TPSS predicts that a (11-20) slab of AlGa2P2Sb (approximately 8 Å thick, indexed in the unit cell of the ordered structure) has a computed band gap of 0.94 eV. GGA-PBEsol predicts that Bi2Ca in Cmcm has a V/N of 29.8 Å³ per atom. As measured, it has a volume of 30.82 Å³/atom (diffraction). r²SCAN gives a neutral Ga-on-Sb antisite defect (GaSb) in gallium(III) antimonide in P3m1 (cell size N_atoms = 36) a mean outward displacement of first-shell atoms from the defect site of -0.166 Å and a maximum atomic displacement in the host lattice of 0.176 Å. LDA predicts that Ga substituting for Sn in SnSiGe2 in Pmn21 (1 in 8) has an average DOS within approximately ±0.4 eV of the Fermi level of 0.097 states/eV per atom.